DFT results

Calculations on cubic rubidium germanium triiodide with PBE yield a calculated smallest direct gap of 0.259 eV.
Calculations on trigonal AlBaSiH in P3m1, no. 156 (biaxially strained by +3% in the (10-10) plane) with HSE06@PBE yield a calculated smallest direct gap of 1.523 eV.
With LDA, we obtain for a sheet of WMo3O12 (remark: doubtful: the gap is so narrow that the bands may be crossed or inverted) a calculated smallest direct gap of 0.920 eV.
With PBEsol0, we obtain for In3GaN4 in Pm a calculated smallest direct gap of 1.701 eV.
Calculations on cubic perovskite strontium titanium oxide with PBE yield a calculated smallest direct gap of 2.236 eV. When SrTiO3 (Pm-3m) is measured, the smallest direct gap is 3.75 eV (cubic perovskite, Γ-Γ).
With HSE06, we obtain for tetragonal Na3K2Br5 in I4/mmm, no. 139 (in the K2Na3Cl5 lattice) a calculated smallest direct gap of 5.829 eV.
With HSEsol, we obtain for epsilon-iron monosilicide a calculated smallest direct gap of 1.465 eV. Experiment gives it a smallest direct gap of 0.07 eV (cubic FeSi (B20), single crystal, 7 K, spectroscopic ellipsometry).
Calculations on orthorhombic Hf2BiKO6 in Pmm2, no. 25 (-3% uniaxial deformation along [010]) with HSE06@PBE yield a calculated smallest direct gap of 5.052 eV.
Calculations on rhombohedral Al2In3P2As3 in R3m, no. 160 with PBE0 yield a calculated smallest direct gap of 1.986 eV.
With GW (G₀W₀@PBE), we obtain for ice VIII (dihydrogen monoxide) (biaxially strained by +1% in the (001) plane) a calculated smallest direct gap of 8.844 eV. Measurements on unstrained H2O (ice, P63/mmc) find an optical gap of 7.4 eV (ultraviolet absorption edge).
Calculations on monoclinic AlSc4YN6 in Pm, no. 6 (+3.6% [001]/[010] shear strain) with HSE06 yield a calculated smallest direct gap of 1.142 eV.
With PBEsol, we obtain for cubic LiCs2SbI6 in Fm-3m, no. 225 a calculated smallest direct gap of 2.135 eV.
With GW (G₀W₀@PBE), we obtain for TiHfO4 in Pnc2 a calculated smallest direct gap of 4.970 eV.
With HSEsol, we obtain for tetragonal Ge4Si in I-4m2, no. 119 a calculated smallest direct gap of 0.881 eV. Experiment gives Si0.2Ge0.8 (hexagonal (lonsdaleite, 2H) random alloy, P63/mmc) a band gap of 0.57 eV (nanostructure, 4 K, photoluminescence).
With HSE06@PBE, we obtain for cubic HfO2 in Fm-3m a calculated smallest direct gap of 5.642 eV. In experiments on HfO2 (phase not stated), the smallest direct gap is 5.9 eV.
Calculations on cubic LaAlO3 in Pm-3m (-3% uniaxial strain along [111]) with HSE06@PBE yield a calculated smallest direct gap of 5.139 eV. Measurements on unstrained LaAlO3 (R-3c) find a band gap of 5.6 eV (single crystal, optical measurement).
Calculations on AlSb in F-43m (+1.6% biaxial strain in the (001) plane, other dimensions held) with TPSS yield a calculated smallest direct gap of 1.354 eV. Experiment gives unstrained AlSb (F-43m) a smallest direct gap of 2.3 eV (300 K).
With GLLB-SC, we obtain for hexagonal Ga3NO3 in P63/m, no. 176 a calculated smallest direct gap of 1.460 eV.
Calculations on rhombohedral Sr2NF (strontium nitride fluoride) in R-3m, no. 166 with PBE+D3(BJ) yield a calculated smallest direct gap of 1.677 eV.
With B3LYP, we obtain for trigonal Zn3SSeTe in P3m1, no. 156 a calculated smallest direct gap of 1.565 eV.
Calculations on trigonal AlGaAsSb in P3m1, no. 156 (+0.8% uniaxial deformation along [0001]) with HSE06@PBE yield a calculated smallest direct gap of 0.723 eV.
Calculations on tetragonal TaKO2S in P4/mmm, no. 123 with GW (G₀W₀@PBE) yield a calculated smallest direct gap of 1.964 eV.
Calculations on InAlO3 in R3c with PBE0 yield a calculated smallest direct gap of 4.589 eV.
With PBEsol, we obtain for GaInN2 in C2/m a calculated smallest direct gap of 0.459 eV. When In0.5Ga0.5N (alloy, wurtzite, P63mc) is measured, the band gap is 1.75 eV (film, 295 K, optical absorption).
Calculations on MgNb2O6 in P-421m (+1.5% uniaxial strain along [110]) with HSE06@PBE yield a calculated smallest direct gap of 4.548 eV. In experiments on unstrained MgNb2O6 (Pbcn), the optical gap is 4.2 eV (single crystal, 15 K, optical absorption edge).
Calculations on Li2BiSbF12 in P-1 with HSE06@PBE yield a calculated smallest direct gap of 5.028 eV.
Calculations on orthorhombic ZnGeO3 (zinc metagermanate) in Pnma, no. 62 with HSE06@PBE yield a calculated smallest direct gap of 3.842 eV.
Calculations on 4H-zinc(II) sulfide (biaxially strained by -1.5% in the (0001) plane) with WC yield a calculated smallest direct gap of 2.095 eV. Experiment gives unstrained ZnS (4H, P63mc) a band gap of 3.85 eV.
Calculations on wurtzite indium(III) antimonide (+2.25% [0001]/[11-20] shear strain) with RPBE (remark: doubtful: the gap is so narrow that the bands may be crossed or inverted) yield a calculated smallest direct gap of 0.034 eV. In the lab, unstrained InSb (sphalerite, F-43m) shows a band gap of 0.18 eV (at Γ).
With rev-vdW-DF2, we obtain for CdSn2GeO4 in Cm a calculated smallest direct gap of 1.446 eV.
Calculations on ilmenite-type LiNbO3 in R-3 with HSE06@PBE yield a calculated smallest direct gap of 5.910 eV. In the lab, LiNbO3 (R3c) shows a smallest direct gap of 3.9 eV (single crystal, 298 K, direct transition).
Calculations on SnSSe in P2/m with PBE+D3(BJ) yield a calculated smallest direct gap of 0.954 eV.